Computed values

According to r²SCAN+SOC, Ir2SrGe2 (Fmmm, no. 69) has a density of states within about 0.4 eV of the Fermi level of 0.266 states/eV per atom.
According to HISS, Al2YLa (P4/mmm, no. 123) has a volume of 25.3 Å³ per atom.
According to r2SCAN, Ga2Hf2O7 (C2/m) has a hole mass (harmonic mean over directions) of 1.753 m_e.
According to HSE06+D3(BJ), NbOClBr2 (C2, no. 5) has a calculated smallest direct gap of 3.213 eV, a hole mass (harmonic mean over directions) of 1.716 m_e, a shear modulus (Hill average) of 12.91 GPa, a Young's modulus (Hill average) of 31.56 GPa and a Poisson's ratio (Hill average) of 0.222.
At the r2SCAN level, AlZnPSe (R3m, no. 160) (remark: without LO-TO splitting) shows a highest zone-center phonon of 437 cm⁻¹.
According to PBEsol, InScF4 (C2/c, no. 15) has a lowest optical phonon at the zone centre (negative if imaginary) of 37.98 cm⁻¹, a mean electronic relative permittivity of 3.341 and a long-wavelength refractive index (mean over directions) of 1.828.
According to PET-OMat-S (machine-learned potential), CoZr2 (I4/mmm, no. 139) has an elastic constant C44 of 31.37 GPa, a Poisson's ratio (Hill average) of 0.351, a longitudinal speed of sound in a polycrystal of 4.670 km/s, a transverse speed of sound in a polycrystal of 2.237 km/s and an elastic Debye temperature of 284.0 K. When CoZr2 (I4/mcm) is measured, the Debye temperature is 260 K (polycrystal, calorimetric, T^3 term of low-temperature specific heat at 9 T). When CoZr2 (tetragonal CuAl2-type, I4/mcm) is measured, the transverse speed of sound is 1.736 km/s (300 K, ultrasonic sound velocity).
At the LDA level, Pb2Sn2CGe3 (Pmm2, no. 25) shows a formation energy of 0.52 eV per atom.